1. Si2(CN2)N2 (C2): r2SCAN+rVV10 calculated smallest direct band-gap energy E_g,dir 5.18 eV
2. Sr3In4Ga2As6 (P2/m): r2SCAN calculated smallest direct band-gap energy E_g,dir 0.57 eV
3. β-lithium orthotantalate: HSE06 calculated smallest direct band-gap energy E_g,dir 6.31 eV [lab value: smallest direct gap = 4.85 eV (diffuse reflectance)]
4. alpha-tin tungstate: HSE06 calculated smallest direct band-gap energy E_g,dir 2.41 eV, D_calc 7.31 g cm⁻³, energy above the lowest-energy combination of other phases 11 meV/atom [lab value: SnWO4 (β, P213): optical gap = 2.91 eV (powder, microcubes)]
5. HgZnTe2 (I-42d): HSE06 calculated smallest direct band-gap energy E_g,dir 0.98 eV
6. CsFeAl2F9 (C2/c): HSE06 calculated smallest direct band-gap energy E_g,dir 4.51 eV
7. NaPb2LaSnSe5 (P1): r2SCAN calculated smallest direct band-gap energy E_g,dir 1.50 eV
8. Li3SnSb3Te6Se (R3): HSE06 calculated smallest direct band-gap energy E_g,dir 0.82 eV